DFT results

DFT-PBEsol gives the monoclinic Y₆ZnSe₅ (010) surface (C2/m) (18.2 Å thick) a specific surface energy of 0.98 J m-2.

DFT-PBEsol predicts that a neutral Hf vacancy (site 3 of 3) in Hf5Ga2C3 (P-1) (30-atom cell, from the pure elements) has an energy of formation of 5.72 eV.

DFT (LDA) gives Ag at a substitutional site in cubic Mo (Im-3m) (sublattice concentration 1/32) a density of states within about 0.4 eV of the Fermi energy of 0.694 states/eV per atom.

r2SCAN+D3(BJ) gives a sheet of NbFeSe2 (P21/c) (1 layer) a density of states within about 0.2 eV of the Fermi energy of 0.252 states/eV per atom, a DOS spin polarization near E_F of 0.34 % and a largest local spin magnetic moment μ_spin of 2.581 μ_B.

DFT-HSE06 gives Mg6YSc3Co4 (Cm) an E_form of 0.03 eV/atom.

DFT-PBEsol gives the rhombohedral RhPt₃Pd₃ (0001) surface (R-3) (9.0 Å thick) a work function φ of 5.54 eV.

DFT-r2SCAN predicts that Pt-site Co in Cr3Si-type V₃Pt (sublattice concentration 1/8) has an energy of substitution of 1.33 eV.

CAM-B3LYP predicts that O-site P (site 2 of 3) in orthorhombic MgO (Ibam) (sublattice concentration 1/24) (remark: doubtful) has a calculated largest energy gap near the Fermi level of 4.787 eV. In the lab, undoped MgO (Fm-3m) shows a band gap of 7.7 eV (direct, optical).

DFT-r2SCAN gives orthorhombic Zn₈N₄HF₃ (C222) a volume per atom of 10.8 A^3/atom.

r2SCAN+SOC predicts that Mg5Y6Bi (Immm) has a density of states within about 0.4 eV of the Fermi energy of 0.752 states/eV per atom.

r2SCAN+rVV10 predicts that the (10-10) surface of Ni2Si (P-62m) (16.6 Å film) (remark: doubtful: it includes the strain energy of another functional's geometry) has a specific surface energy of 2.59 J m-2.

DFT-r2SCAN predicts that a (001) slab of AuAg₄ (approximately 10 Å thick, {100} in cubic notation, with palladium replacing the outermost silver) has a work function φ of 5.06 eV.

HLE17 gives the tetragonal NiCu (001) surface (I4₁/amd) (15.7 Å thick) (remark: doubtful) a work function φ of 5.14 eV.

DFT-r2SCAN predicts that BaSr2S3 (C2/c) has a polycrystalline shear modulus in the Voigt-Reuss-Hill approximation of 31.05 GPa, a Hill-averaged Young's modulus of 76.91 GPa, a VRH Poisson's ratio of 0.239, an aggregate compressional wave velocity V_P of 4.854 km/s, an isotropic aggregate V_S of 2.844 km/s and a θ_D from the mean sound velocity of 303.9 K.

DFT-HSE06 predicts that the orthorhombic Cd₂SiO₄ (001) surface (Fddd) (8.9 Å thick) has a mean NN distance of 1.810 angstrom, a distance between the top and bottom atomic planes of the slab of 7.529 angstrom and a minimum nearest-neighbour distance of 1.634 angstrom.

DFT-PBEsol predicts that the B19 TiAu (100) surface (13.8 Å thick) has a work function φ of 4.55 eV.

PBEsol+DMFT predicts that the orthorhombic CoPt₅ (010) surface (Cmmm) (11.6 Å thick) has a largest lasting magnetic moment of any d shell in the paramagnetic regime of 1.811 μ_B and a largest instantaneous d-shell magnetic moment of 2.006 μ_B.

SG4 gives the (100) surface of Hf4TiC5 (I4/m) (10.8 Å film) (remark: doubtful: it includes the strain energy of another functional's geometry) a specific surface energy of 2.76 J m-2.

DFT-r2SCAN gives the (11-20) surface of ScInAl (P-6m2) (11.6 Å film) a work function φ of 4.27 eV.

DFT-PBEsol predicts that the orthorhombic La₃Pd (100) surface (Pnma) (7.2 Å thick) has a specific surface energy of 0.96 J m-2.

PET-MAD-S 1.6 (machine-learned potential) predicts that the cubic RhIn₂ (111) surface (Fm-3m) (10.9 Å thick) has a specific surface energy of 0.84 J m-2.

DFT-r2SCAN predicts that Ta-site Ru (site 4 of 4) in orthorhombic BaTa₆O₁₆ (Amm2) (8.33% Ru doping) has a unit-cell edge length a of 3.876 angstrom, a length of lattice vector b of 10.23 angstrom, a unit-cell parameter c of 15.13 angstrom, a mean distance between the dopant and its 6 nearest neighbours of 1.957 angstrom and a volume change per atom of -0.640 %.

WC gives tetragonal ordered In₀.₂Al₀.₈N (I-4) a calculated largest energy gap near the Fermi level of 2.965 eV and a calculated E_LUMO − E_HOMO of 2.965 eV. Measurements on In0.2Al0.8N (alloy, P63mc) find a band gap of 4.24 eV (film, along c, 300 K, spectroscopic ellipsometry).

vdW-DF-cx predicts that rhombohedral CoNi₂Au₆Ga₆ (R3) (remark: doubtful: it includes the strain energy of another functional's geometry) has an E_form of -0.07 eV/atom.

BEEF-vdW predicts that As substituting for Sn in Cu4SnSb (F-43m) (1 in 4) (remark: doubtful: it includes the strain energy of another functional's geometry) has an energy of substitution of 0.35 eV.

DFT-r2SCAN gives TaSiGe (P3112) a density of states within about 0.4 eV of the Fermi energy of 0.286 states/eV per atom, a polycrystalline shear modulus in the Voigt-Reuss-Hill approximation of 134.6 GPa, a Hill-averaged Young's modulus of 322.8 GPa, an energy relative to the composition-weighted average of TaSi₂ and TaGe₂ in their P6422 forms of 26.21 meV per atom, a VRH Poisson's ratio of 0.199 and an aggregate compressional wave velocity V_P of 5.911 km/s.

vdW-DF-C09 predicts that the (010) surface of SrAgAl2Si (Imm2) (8.8 Å film) (remark: doubtful: it includes the strain energy of another functional's geometry) has a specific surface energy of 1.19 J m-2.

LMBJ gives Zn-site Ag in monoclinic Sr₂ZnTeO₆ (C2/m) (sublattice concentration 1/4) a total magnetic moment per cell of 1 μ_B and a largest local spin magnetic moment μ_spin of 0.563 μ_B.

DFT-r2SCAN predicts that Ba-site Zr in tetragonal Ba₄BiSe₂ (I4₁/amd) (sublattice concentration 1/16) has an energy of substitution of 3.18 eV.

SevenNet-l3i5+D3(BJ) (machine-learned potential) predicts that orthorhombic RbKPtTe₂ (Imm2) has a volume per atom of 32.9 A^3/atom.

SCAN gives Sc-site La in a sheet of ScInS₃ (sublattice concentration 1/4) (remark: doubtful) an ionization energy of 6.72 eV.

TM predicts that rhombohedral HgGa₄P₄Se (R3m) (remark: doubtful: it includes the strain energy of another functional's geometry) has an E_form of -0.30 eV/atom.